Task: estimate the r2SCAN result for B2 RuTi.
Answer: V/N 14.5 Å3/atom
In the lab, it shows a volume of 14.42 Å³/atom (diffraction).

Q: What does r²SCAN+rVV10 give for C4H9N (P21/c)?
A: The V/N is 7.4 Å3/atom.
Experiment gives it a volume of 8.26 Å³/atom (205 K, diffraction).

Q: What does HSE06 give for 36H-SiC (P3m1) (+4.5% uniaxial strain along [0001])?
A: The V/N is 10.7 Å3/atom.
Measurements on unstrained SiC (P3m1) find a volume of 10.33 Å³/atom (diffraction).

Task: estimate the HSE06+D3 result for ZrAs2O6F2 (P-3m1) (-1.2% uniaxial strain along [0001]).
Answer: V/N 15.3 Å3/atom

Task: estimate the HSE06 result for GaCuBe2Te4 (I-42m, no. 121).
Answer: V/N 24.8 Å3/atom

Q: What does r2SCAN give for Zn2BeMgSe4 (C2, no. 5)?
A: The V/N is 22.0 Å3/atom.

Task: estimate the PBEsol result for CaPb2B6O12 (R-3, no. 148).
Answer: V/N 11.9 Å3/atom

Q: What does HSE06 give for ordered CdS0.2Se0.2Te0.6 (R3m, no. 160) (+4.5% biaxial strain in the (0001) plane)?
A: The V/N is 33.7 Å3/atom.

Q: What does SevenNet-l3i5+D3(BJ) (machine-learned potential) give for ordered Mg0.5Cd0.5GeAs2 (C2, no. 5) (I-4 order)?
A: The V/N is 24.9 Å3/atom.

Q: What does PBEsol give for CuYSi (P4/nmm, no. 129) (at 3 GPa)?
A: The V/N is 17.4 Å3/atom.
As measured, CuYSi (P63/mmc) at ambient pressure has a volume of 18.49 Å³/atom (diffraction).

Q: What does MACE-MPA-0 (machine-learned potential) give for WCo3 (P4/mmm)?
A: The V/N is 12.1 Å3/atom.
Experiment gives WCo3 (P63/mmc) a volume of 11.69 Å³/atom (diffraction).

Q: What does LDA give for ZnCdGeSe4 (I-4, no. 82)?
A: The V/N is 23.9 Å3/atom.

Task: estimate the MACE-MPA-0 (machine-learned potential) result for Al2CoIr2MnTi2 (P-4m2, no. 115).
Answer: V/N 13.7 Å3/atom

Q: What does TM give for Ni3PtSi2 (P-6m2, no. 187)?
A: The V/N is 11.7 Å3/atom.

Q: What does r2SCAN give for Sr2AuBiO6 (C2/m)?
A: The V/N is 15.2 Å3/atom.

Task: estimate the rigid-ion Morse (force field) result for zirconium silicate (Cmmm, no. 65).
Answer: V/N 10.5 Å3/atom
Experimentally, ZrSiO4 (I41/amd) has a volume of 10.97 Å³/atom (diffraction).

Q: What does PET-OMat-S (machine-learned potential) give for SnHf3Cd4O12 (P-1, no. 2) (-3% uniaxial strain along [001])?
A: The V/N is 12.5 Å3/atom.

Task: estimate the PBEsol result for AlIn3N3As (Pm, no. 6) (-1.2% biaxial strain in the (100) plane).
Answer: V/N 16.5 Å3/atom

Task: estimate the PBEsol result for RbKAg2Te2 (P-3m1).
Answer: V/N 32.1 Å3/atom

Q: What does PBEsol+D4 give for C2H2N2O (Pnma, no. 62) (at 4 GPa)?
A: The V/N is 8.9 Å3/atom.

Task: estimate the PET-OMAD-S (machine-learned potential) result for In2Ga2STe5 (Cm) (+1.5% biaxial strain in the (100) plane).
Answer: V/N 31.8 Å3/atom

Task: estimate the r²SCAN+D4 result for C28H18N2O2 (P21/c, no. 14) (at 6 GPa).
Answer: V/N 7.5 Å3/atom
In the lab, C28H18N2O2 (P21/c) at ambient pressure shows a volume of 9.75 Å³/atom (296 K, diffraction).

Task: estimate the r2SCAN result for Sc6N (P-31m, no. 162).
Answer: V/N 21.6 Å3/atom

Task: estimate the PET-OMat-S (machine-learned potential) result for Sc4TiCd5 (P4/mmm) (-1% biaxial strain in the (110) plane).
Answer: V/N 21.3 Å3/atom

Task: estimate the PBEsol result for Al8Cu4Np (I4/mmm, no. 139).
Answer: V/N 14.8 Å3/atom

Task: estimate the PET-OMat-S (machine-learned potential) result for ordered In0.2Ga0.2Al0.6Sb (R3m, no. 160) (-1.5% biaxial strain in the (0001) plane).
Answer: V/N 30.7 Å3/atom

Q: What does r2SCAN give for Si7C (Pmm2, no. 25)?
A: The V/N is 17.3 Å3/atom.

Task: estimate the r2SCAN result for FeTa (Pm-3m, no. 221) (spins parallel).
Answer: V/N 14.4 Å3/atom

Q: What does SevenNet-l3i5+D3(BJ) (machine-learned potential) give for antifluorite Mg2Ge (Fm-3m) (+2% biaxial strain in the (111) plane)?
A: The V/N is 21.6 Å3/atom.

Q: What does LDA give for TiS2 (P42/mnm)?
A: The V/N is 18.4 Å3/atom.
In the lab, TiS2 (C2/m) shows a volume of 39.12 Å³/atom (diffraction).

Task: estimate the PET-MAD-S 1.6 (machine-learned potential) result for InAu3 (Pmmn, no. 59).
Answer: V/N 18.7 Å3/atom
Experiment gives it a volume of 17.98 Å³/atom (diffraction).

Task: estimate the r²SCAN+rVV10 result for ordered Ta0.5Nb0.5SnSe3Te (P3m1, no. 156).
Answer: V/N 25.4 Å3/atom